Task: estimate the HSE06@PBE result for the (1 0 0) BaCdSbF surface in P4/nmm (4.6 Å slab).
Answer: calculated energy band gap 1.18 eV

Task: estimate the DFT (r2SCAN) result for petříčekite (CuSe<sub>2</sub>).
Answer: calculated energy band gap 0.00 eV
Measurements on CuSe2 (phase not stated) find a band gap of 0 eV (a metal, no gap).

Q: What does DFT-LDA give for a 2D sheet of SnSeS in P1 (2-layer stack)?
A: The calculated energy band gap is 0.90 eV.
When SnSeS (alloy, P-3m1) is measured, the band gap is 1.59 eV (nanostructure, diffuse reflectance).

Q: What does RPBE give for the (1 0 0) BiCuSeO surface in P4/nmm (5.9 Å slab)?
A: The calculated energy band gap is 0.00 eV.
When bulk BiCuSeO (ZrSiCuAs type, P4/nmm) is measured, the band gap is 0.8 eV (indirect).

Task: estimate the r²SCANh result for the (11-20) La<sub>3</sub>YO<sub>6</sub> surface in P3m1 (3.8 Å slab).
Answer: calculated energy band gap 3.90 eV

Task: estimate the HSE06@PBE result for the (0001) surface of SnO2 in P3221 (6.4 Å film).
Answer: calculated energy band gap 2.86 eV
In the lab, bulk SnO2 (P42/mnm) shows a band gap of 3.6 eV (300 K, optical).

Task: estimate the DFT-LDA result for a 2D sheet of HfSSe in P3m1 (3-layer stack).
Answer: calculated energy band gap 0.38 eV

Task: estimate the PBE+D3(BJ) result for the (0001) Na3As-type Na<sub>3</sub>P surface (8.8 Å slab).
Answer: calculated energy band gap 0.49 eV

Q: What does HSE06@PBE give for HfSn2S6 in C2/m?
A: The calculated energy band gap is 1.37 eV.

Q: What does PBE0@PBE give for a 2D sheet of ordered In<sub>0.5</sub>Ga<sub>0.5</sub>Se in P3m1 (1L)?
A: The calculated energy band gap is 3.01 eV.

Task: estimate the DFT (PBE) result for a (001) slab of Au<sub>3</sub>Ag<sub>2</sub> (approx. thickness: 7 Å, orientation: {110} (parent cubic basis)).
Answer: calculated energy band gap 0.00 eV

Task: estimate the hybrid DFT (HSE06) result for the (11-20) CuPt-ordered InP<sub>0.5</sub>As<sub>0.5</sub> surface (10.6 Å slab).
Answer: calculated energy band gap 1.52 eV

Task: estimate the rev-vdW-DF2 result for a sheet of WMoO6 in Pmn21 (1 layer).
Answer: calculated energy band gap 1.16 eV

Q: What does HSE03 give for the (1 1 0) ZnSnSb<sub>2</sub> surface in I-42d (8.9 Å slab)?
A: The calculated energy band gap is 0.44 eV.
Measurements on bulk ZnSnSb2 (chalcopyrite, I-42d) find a band gap of 0.4 eV (298 K).

Task: estimate the DFT (r2SCAN) result for ScGe<sub>2</sub>SbSe<sub>5</sub> in P3m1.
Answer: calculated energy band gap 0.69 eV

Task: estimate the DFT (PBEsol) result for the (10-10) Pb<sub>3</sub>SeTe<sub>2</sub> surface in P-3m1 (7.8 Å slab).
Answer: calculated energy band gap 0.56 eV

Task: estimate the hybrid DFT (HSE06) result for LaH<sub>2</sub>F in P6/mmm.
Answer: calculated energy band gap 3.17 eV

Task: estimate the DFT (PBEsol) result for the (11-20) CdSnP<sub>2</sub> surface in P3m1 (4.1 Å slab).
Answer: calculated energy band gap 1.52 eV
In the lab, bulk CdSnP2 (I-42d) shows a band gap of 1.2 eV.

Task: estimate the HSEsol result for a 2D sheet of ZrSnS<sub>4</sub> in C2/m (2-layer stack).
Answer: calculated energy band gap 0.97 eV

Q: What does PBE+D3(BJ) give for the (1 0 0) theta-Al<sub>2</sub>O<sub>3</sub> surface (5.7 Å slab)?
A: The calculated energy band gap is 4.37 eV.
Experiment gives bulk Al2O3 (θ, C2/m) a band gap of 7.4 eV.

Task: estimate the hybrid DFT (HSE06) result for Ge<sub>2</sub>BiSbTe<sub>5</sub> in Cm.
Answer: calculated energy band gap 0.16 eV

Q: What does hybrid DFT (HSE06) give for a sheet of GeSb2S2Te2 in R3m (1 layer)?
A: The calculated energy band gap is 0.28 eV.

Task: estimate the WC result for CaPt5 in P6/mmm.
Answer: calculated energy band gap 0.00 eV

Q: What does PBE0 give for a 2D sheet of C in Fmmm (5-layer stack)?
A: The calculated energy band gap is 0.00 eV.
Experiment gives C (graphene, P6/mmm) a band gap of 0.26 eV (monolayer, film, epitaxial graphene on SiC, substrate-induced gap).